- Nb10SnPb (C2/m): PBEsol (remark: doubtful: it relaxed to a cell whose proportions differ from the given one's by over 8%) computed VBM–CBM gap 0.0 eV
- NbNi2 (C2/m): optB88-vdW density of states N(E) averaged over approximately EF ± 0.4 eV 0.737 states/eV per atom
- Pt4Cu (I4/mmm): PBEsol elastic constant C33 306.1 GPa, elastic constant C44 84.15 GPa, Poisson's ratio (Voigt–Reuss–Hill average) 0.381, polycrystalline longitudinal sound velocity 4.242 km/s, shear sound speed (polycrystalline) 1.863 km/s, elastic Debye temperature θD 257.8 K
- ordered TaGe0.25Si1.75 (Pmm2), on the lattice of W4GeSi7: PBEsol density of states N(E) averaged over approximately EF ± 0.4 eV 0.277 states/eV per atom
- BeAg2GeS4 (I-4): PET-MAD-S 1.6 (machine-learned potential) Hill-averaged shear modulus GH 22.15 GPa, isotropic Young's modulus in the Voigt–Reuss–Hill (VRH) scheme 59.57 GPa, elastic constant C11 90.25 GPa, elastic constant C12 55.25 GPa, elastic constant C13 53.22 GPa, elastic constant C33 75.22 GPa
- Sc2GeSe (R-3m), +3.38% shear strain between [0001] and [1-100]: r2SCAN+D3(BJ)+SOC density of states N(E) averaged over approximately EF ± 0.2 eV 0.164 states/eV per atom, mean Fermi velocity ⟨vF⟩ 5.654 10⁵ m/s, strain energy Es 5.065 meV/atom, shear stress component 2.388 GPa
- Sc2ZrZn3 (P4/mmm): LDA volume per atom 17 Å³ per atom
- ordered PtGe0.5Si0.5 (Cm): PBEsol volume per atom 17 Å³ per atom
- PtRh2Zn (Cmmm): PBEsol volume per atom 14 Å³ per atom
- Sr2TiAlO6 (Fm-3m): r2SCAN a 7.710 angstrom, mass per unit volume 5.016 g/cm^3, average nearest-neighbor distance 2.070 angstrom
- Fr2MoCuI6 (Fm-3m): PBEsol (remark: not the ground state) volume per atom 36 Å³ per atom
- Cu3SbS4 (P-43m), +2.4% uniaxial strain along [111]: PBEsol (remark: without LO-TO splitting) highest optical phonon frequency at Γ 308 cm⁻¹; vs measured: Cu3SbS4 (I-42m): highest zone-centre phonon = 340 cm⁻¹ (nanostructure, micro-Raman)